According to RPBE against the same mixture relaxed again, La6AgSb5 (C2/m) (compare: mixture) has a RPBE energy relative to the mixture of competing phases of 28 meV atom⁻¹.
According to r2SCAN, CaW₄Ru₄₅Os₆ (P6̄m2, #187) has a ΔHf of 0.02 eV per atom.
At the HSE06 level, beta-PbO (Pbcm) shows a calculated smallest valence-to-conduction band separation at the same k-point of 3.44 eV and a calculated band gap with SOC of 2.94 eV. In experiments on it, the band gap is 2.7 eV (orthorhombic, indirect). In experiments on PbO (P4/nmm), the smallest direct gap is 2.84 eV (300 K, optical absorption).
According to r2SCAN, Hf₂C (P3̄m1, #164) has a B0 of 147 GPa.
At the LDA level, the (0 0 1) face of Sc₄NbGe₃ (I4/mcm, #140) shows a vacuum work function of 3.93 eV.
According to r2SCAN, the (31̄2̄1) face of SrLa₇GaAl₇O₂₄ (R3, #146) has an E_surf of 1.59 J m⁻².
According to r2SCAN, Zr₂₈Ti₈In₈Pb₅SnC₂₀Bi₆Te (Cm, #8) has a ΔHf of -0.74 eV per atom.
According to DD-r2SCANH with spin-orbit coupling, K₅Mo₄AsO₁₆ (P1̄, #2) has an offset of the lowest direct gap above the band gap computed with DD-r²SCANH of 0.02 eV.
According to PBEsol, PrIr₃B (Cm, #8) has a modulus of rigidity of 96 GPa and a Young's modulus E of 253 GPa.
According to r2SCAN, MnV2Se3 (P-6m2) has a ΔHf of -0.99 eV per atom.
At the r2SCAN, at 300 K with vibrations level, TiGeO4 (P2/c) shows a phonon-corrected volume V at room temperature from the r2SCAN meta-GGA of 9.79 Å3/atom.
At the r2SCAN level, RbTa₂W₂N₅ (P6̄m2, #187) shows a volume per atom of 11.5 Å3/atom.
According to HSE06, Li₁₁CuMo₆O₂₄ (P1, #1) has a ΔHf of -2.12 eV per atom.
According to r2SCAN+rVV10, against HSE06's band edges, aluminum-site beryllium in ZnAl₈As₆Se₄ (C222, #21) has a dopant acceptor ionization energy EA − EV of 0.40 eV and a deepest defect level measured from the nearest band edge of 0.40 eV.
At the r2SCAN level, HfZrCN (R3m, #160) shows a B0 of 255 GPa.
At the r2SCAN level, Sn₂Si₅O₁₂ (I4̄2m, #121) shows a magnetization M of 0.00 μB per atom.
According to PBEsol, NiAu₂Tl₃In₃ (P6̄2m, #189) has a ΔHf of -0.03 eV per atom.
According to r2SCAN, Hf₃CuO (Cmcm, #63) has a modulus of rigidity of 82 GPa and a Young's modulus E of 212 GPa.
At the LDA level, pyrite-type nickel diphosphide shows a calculated VBM–CBM gap of 0.00 eV. Experiment gives NiP2 (monoclinic, C2/c) a band gap of 0.5 eV (polycrystal, thermal gap extrapolated to 0 K, resistivity vs temperature).
According to r2SCAN, the (0 0 1) face of Cu₂CdSiTeS₃ (Cm, #8) (remark: may be polar) has an E_surf of 0.83 J m⁻².
According to HSE06, tetragonal BaZn₂As₂ has a calculated VBM–CBM gap of 0.28 eV. Experimentally, BaZn2As2 (I4/mmm) has a band gap of 0.23 eV (tetragonal ThCr2Si2-type (beta), ceramic, four-probe dc conductivity).
According to HSE06, caesium uranate (Cs₂UO₄) (Pnma, #62) has a calculated smallest valence-to-conduction band separation at the same k-point of 3.91 eV.
According to HSE06, Ba₃Tm₄O₉ (R32, #155) (remark: 4f levels left out) has a calculated VBM–CBM gap of 4.86 eV.
At the HSE06 level, Bi₂Mn₃InO₁₁ (Pn3̄, #201) shows a ΔHf of -1.38 eV per atom.
According to r2SCAN+rVV10, B4As4S7 (P-1) has a ΔHf of -0.30 eV per atom.
At the r2SCAN+U level, TaMoO4 (Cmmm) shows a volume per atom of 12.0 Å3/atom.
According to HSE06, BeB₂O₄ (I4̄2d, #122) has a volume per atom of 6.5 Å3/atom.
At the r2SCAN+D4, with faces that a learned potential relaxed and DFT didn't level, yttrium hypocarbide electride (R3̄m, #166) shows a formation energy of a 5 nm nanoparticle from MLIP-relaxed slabs (no DFT relaxation) of -0.200 eV per atom.
At the r2SCAN level, HfTaMoPb (C2/m) shows a volume per atom of 21.3 Å3/atom.
At the r2SCAN level, the (202̄3) face of SmPd₂Pb (P6₃/mmc, #194) shows a vacuum work function of 3.79 eV.
According to r2SCAN, Ta₃Ir₄Ga (P2/m, #10) has a modulus of rigidity of 105 GPa and a Young's modulus E of 280 GPa.
At the r2SCAN level, Zr₃Sn (Pm3̄m, #221) shows a calculated density of 7.31 g cm⁻³, an energy relative to the most stable decomposition products of 30 meV atom⁻¹, a cohesive energy Ec of 5.48 eV per atom and a density of states at the Fermi level of 0.98 per eV per atom.